Crystal	Space group	System	Method	Remark	Result	expt.
RbKH2I4	I422	[100] axis strained uniaxially by +3%	SevenNet-l3i5+D3(BJ) (machine-learned potential)	-	atomic volume 34.8 Å3/atom	-
BaSnScNbO6	R3m	-	DFT (PBEsol)	-	m_e* 0.99 m₀	-
CuInSn2O6	R3	[0001] axis strained uniaxially by -4.5%	LDA+U	-	density of states within about 0.2 eV of the Fermi energy 0.443 states/eV per atom	-
inverse Heusler Ti2FeGa	F-43m	-	DFT (PBEsol)	-	atomic volume 13.5 Å3/atom	-
NbTi2SnS8	P3m1	-	rVV10	without LO-TO splitting	ω_max(Γ) 367 cm^-1	-
AgGa5	I4/mcm	-	HSE06 hybrid DFT	-	formation enthalpy 0.06 eV per atom	-
NbSn2	Fddd	-	r2SCAN meta-GGA	-	theoretical electronic band gap 0.00 eV	band gap 0 eV (a metal, no gap)
Y3PdZn2	P4/mmm	[001] axis strained uniaxially by +2.4%	HSE06 hybrid DFT	-	theoretical electronic band gap 0.00 eV	-
Mn3Pt	Pm-3n	parallel spins	DFT (PBEsol)	-	degree of spin polarisation around E_F 7.02 %; largest atomic spin magnetic moment 0.533 Bohr magnetons	Mn3Pt (Cu3Au type, Pm-3m): ordered moment 3 μB (for Mn, 77 K, atomically ordered)
cinnabar (mercury sulfide)	-	-	r2SCAN+D3(BJ)	-	theoretical electronic band gap 1.69 eV	band gap 2.0 eV (α (cinnabar, hexagonal))
MoPtCo	P21/m	-	DFT (PBEsol)	-	longitudinal wave velocity of the polycrystalline aggregate 5.560 km s⁻¹; polycrystalline transverse sound velocity 2.919 km s⁻¹; θ_D from the mean sound velocity 409.6 K	-
Ca2SnN2	C2/m	-	DFT (PBEsol)	-	bulk modulus 80 GPa	-
NpCuAsO	P4/nmm	-	HSE06 hybrid DFT	-	largest atomic spin magnetic moment 3.216 Bohr magnetons	-
Pd2Ni3In2	C2/m	strained +3% in shear between [100] and [010]	HSEsol	-	theoretical electronic band gap 0.00 eV	-
MgCdZn2Se2S2	Cm	-	HSE06 hybrid DFT	-	formation enthalpy -1.00 eV per atom	-
Bi3AsS3Te3	Pm	-	rev-vdW-DF2	-	theoretical electronic band gap 0.25 eV	-
BaLuCuTe3	Cmcm	-	r2SCAN meta-GGA	-	theoretical E_g^dir 1.123 eV	-
hcp ruthenium	-	(0001) in-plane biaxial strain of -1.6%	sX-LDA	-	density of states within about 0.2 eV of the Fermi energy 0.638 states/eV per atom; average band velocity magnitude at E_F 9.193 10⁵ m/s	-
Cd2SnSiP4	I-4	-	GLLB-SC	-	hole conductivity effective mass (directional harmonic mean) 0.389 m₀	-
NpAlGa	P6/mmm	ordered, space group P6/mmm, 40% unlike pairs	PET-OMat-S (machine-learned potential)	-	relative energy vs. the P6/mmm ordering with 20% heteroatomic pairs -4.564 meV per atom	-
Zr4NbN4	I4/m	-	DFT (PBEsol)	-	atomic volume 12.7 Å3/atom	-
Zr2Ti2MoC4	Cm	-	DFT (PBEsol)	-	density of states within about 0.2 eV of the Fermi energy 0.448 states/eV per atom	-
LiGeBiS3	P3m1	-	r2SCAN meta-GGA	-	bulk modulus 44 GPa	-
Li2Ga2S3Te	C2	-	DFT-LDA	-	formation enthalpy -1.00 eV per atom	-
ScIn3C3	P63/mmc	-	evGW0@r2SCAN	-	theoretical E_g^dir 0.882 eV	-
Ir5Mn	Pm	under 4 GPa	MACE-MPA-0 (machine-learned potential)	-	atomic volume 13.9 Å3/atom	-
Pb4GeS4Se	R3m	-	DFT (PBEsol)	doubtful: the gap is so narrow that the bands may be crossed or inverted	theoretical electronic band gap 0.09 eV	-
MgCdScN	R3m	-	HSE06 hybrid DFT	doubtful: it includes the strain energy of another functional's geometry	formation enthalpy -0.13 eV per atom	-
Cr4Fe2AlGa	Pmmn	(010) in-plane biaxial strain of -3%	r2SCAN meta-GGA	-	mean in-plane stress σ_∥ (positive = tensile) -17.11 GPa; density of states within about 0.4 eV of the Fermi energy 0.675 states/eV per atom	-
Zr6FeGaSn	P-6	(0001) in-plane biaxial strain of -3%	DFT-LDA	-	theoretical electronic band gap 0.00 eV	-
fcc Fe	Fm-3m	-	r2SCAN meta-GGA	doubtful: the cells may be in different spin or electronic states, so their differences needn't come from the stated change	minimum first-shell coordination distance d_min of Fe 2.579 Å	-
VCu5	Cmmm	-	PET-OMat-S (machine-learned potential)	-	lowest zone-centre optic mode frequency (negative when imaginary) 144.1 cm^-1	-